Compound & Space group & Case & Theory & Remark & Result & observed \\
\hline
HfCoGa2 & Cmcm & - & PET-OMat-S (machine-learned potential) & - & energy of formation -0.48 eV/atom & - \\
Ga$_{2}$InB$_{2}$P$_{5}$ & R3m & - & r²SCAN & - & theoretical band gap 0.37 eV & - \\
Sn2VSe5Te & P3m1 & - & r²SCAN+rVV10 & - & net moment 0.12 μB/atom & - \\
YMg$_{5}$ & P4/mmm & - & HSEsol & - & theoretical band gap 0.00 eV & - \\
4H-SnS$_{2}$ & P6$_{3}$mc & - & DD-r²SCANH & - & theoretical band gap 2.52 eV & band gap 2.22 eV (4-layer polytype, optical absorption) \\
RhSrBaH$_{5}$ & Imm2 & uniaxial strain ∥ [100]: -1.2% & HSE06 & - & hole mass (harmonic mean over directions) 1.982 m_e; energy relative to the unstrained cell 0.449 meV/atom; uniaxial stress, positive in tension -0.646 GPa & - \\
Ag$_{5}$Se$_{2}$Cl & C2/m & (001) biaxial strain, ε = +2.4% & r²SCAN & - & volume 21.8 Å³/atom & - \\
Al$_{3}$W$_{4}$ & I4/mmm & - & PET-OMAD-S (machine-learned potential) & - & shear modulus (Hill average) 78.05 GPa; Young's modulus (Hill average) 207.2 GPa; elastic constant C11 257.4 GPa; elastic constant C12 193.1 GPa; elastic constant C13 156.4 GPa; elastic constant C33 272.5 GPa & - \\
Pd$_{2}$UGe$_{2}$ & I4/mmm & - & HSE06 & - & net moment 0.00 μB/atom & - \\
NiAs-type SnPt & P6$_{3}$/mmc & (11$\bar{2}$0) biaxial strain, ε = +2.25% & PET-OMat-S (machine-learned potential) & - & energy relative to the unstrained cell 10.02 meV/atom; mean in-plane stress, positive in tension 3.256 GPa & - \\
Cd$_{4}$Sb$_{2}$S & I4/mmm & - & HSE06 & - & density of states within about 0.2 eV of the Fermi level 0.263 states/eV per atom & - \\
GaScN2 & P-3m1 & - & RPA@r²SCAN & - & energy of formation -1.09 eV/atom & - \\
Bi$_{4}$Sc$_{5}$Se & I4/mmm & - & r²SCAN & - & lattice constant a 4.190 Å; lattice constant c 29.51 Å; density 7.306 g/cm³; mean distance to the nearest neighbour 2.885 Å & - \\
LaLi$_{2}$NaP$_{2}$ & P$\bar{3}$m1 & - & PBEsol & - & volume 18.8 Å³/atom & - \\
SrCaTi4O10 & P1 & -3% biaxial strain in the (100) plane, other dimensions held & PBEsol & - & energy relative to the unstrained cell 19.70 meV/atom; mean in-plane stress, positive in tension -8.375 GPa & - \\
Mg$_{2}$GeO$_{4}$ & I$\bar{4}$2d & keeping the Mg$_{2}$SiO$_{4}$ lattice & r²SCAN & doubtful & hole mass (harmonic mean over directions) 4.314 m_e & - \\